DFT results

According to PBEsol, SrCaSn [F-43m] has a mean electron mass of 0.44 m_e. At the PET-MAD-S 1.6 (machine-learned potential) level, InGaSbN [P4/nmm] (remark: doubtful: it relaxed to a cell whose proportions differ from the given one's by over 8%) shows a lowest optical phonon at the zone centre (negative if imaginary) of -114.7 cm⁻¹. According to r²SCAN, Mg2Cd2Zn2Te5Se [Pm] has a density of 4.964 g/cm³, a mean distance to the nearest neighbour of 2.671 Å, a lattice constant a of 7.695 Å, a lattice constant b of 4.444 Å, a lattice constant c of 11.26 Å and a β of the conventional cell of 103.1 °. According to PET-MAD-S 1.6 (machine-learned potential), YScCS [P-3m1] has an elastic constant C44 of 78.05 GPa, a Poisson's ratio (Hill average) of 0.194, a longitudinal speed of sound in a polycrystal of 7.071 km/s, a transverse speed of sound in a polycrystal of 4.357 km/s and an elastic Debye temperature of 553.0 K. According to PBEsol, Rb2AuBi [Cmcm] (remark: without LO-TO splitting) has a top optical phonon of 151 cm-1. According to r²SCAN, Hf6MoW2Pd3 [Cmmm] has an energy of formation of -0.4 eV/atom. At the r²SCAN level, orthorhombic Ga2Se3 [Imm2] shows a shear modulus (Hill average) of 21.73 GPa, a Young's modulus (Hill average) of 53.59 GPa, a Poisson's ratio (Hill average) of 0.233, a longitudinal speed of sound in a polycrystal of 3.554 km/s and a transverse speed of sound in a polycrystal of 2.096 km/s. In experiments on Ga2Se3 (F-43m), the Young's modulus is 60.5 GPa (Berkovich nanoindentation). According to MACE-MPA-0 (machine-learned potential), InAu2Sb [Pm] has a lowest optical phonon at the zone centre (negative if imaginary) of 31.72 cm⁻¹. At the HSE06 level, CaRuO4F [C2/m] shows a largest spin moment on one atom of 0.435 μB. According to B3LYP, CsCdP [P63/mmc] has a theoretical band gap of 1.2 eV. According to RPA@r2SCAN, Mg2HgN2 [I4/mmm] has an energy of formation of -0.3 eV/atom. According to optB88-vdW, Li3PSSe3 [Cm] has a lowest optical phonon at the zone centre (negative if imaginary) of 55.71 cm⁻¹. At the PBEsol level, V6RhCo [Pm-3] shows a phonon-limited resistivity at 300 K of 34 μΩ cm. According to LDA, PdGaTe4 [P-1] has a density of states within about 0.4 eV of the Fermi level of 0.481 states/eV per atom. According to PET-OMat-S (machine-learned potential), Mg2SiGeSb4 [I-4] has a lowest optical phonon at the zone centre (negative if imaginary) of 42.53 cm⁻¹. According to PBEsol, Pd2FeAu [P4/mmm] has a bulk modulus of 189 GPa. According to r2SCAN+SOC, Ga7NP6 [R3m] has a theoretical band gap of 0.0 eV. According to LDA, Li2GeSe3 [Imm2] (remark: without LO-TO splitting) has a top optical phonon of 386 cm-1. At the LDA level, wurtzite AlAs [P63mc] (remark: doubtful: it includes the strain energy of another functional's geometry) shows an energy relative to the zinc blende structure of 5.31 meV/atom. According to optB88-vdW, ordered Hf0.5Ti0.5Sn [P4/mmm] has a volume of 22 Å³/atom. According to r²SCAN, BaHOI [P63mc] has a density of 4.392 g/cm³, a mean distance to the nearest neighbour of 1.975 Å, a lattice constant a of 4.534 Å, a lattice constant c of 11.94 Å and a mean distance from the I site to its 13 nearest neighbours of 3.684 Å. At the r2SCAN+D4 level, Na4BaSb2 [R-3m] shows a theoretical band gap of 1.4 eV. At the r2SCAN+rVV10 level, MgIr2Ga [P4/mmm] (+0.75% biaxial strain in the (100) plane) shows a volume of 14 Å³/atom. At the PBEsol level, RuO2 [Pnnm] (on the lattice of RuN2) shows a density of states within about 0.4 eV of the Fermi level of 0.607 states/eV per atom and a highest zone-centre vibration of the computed cell of 835.7 cm⁻¹.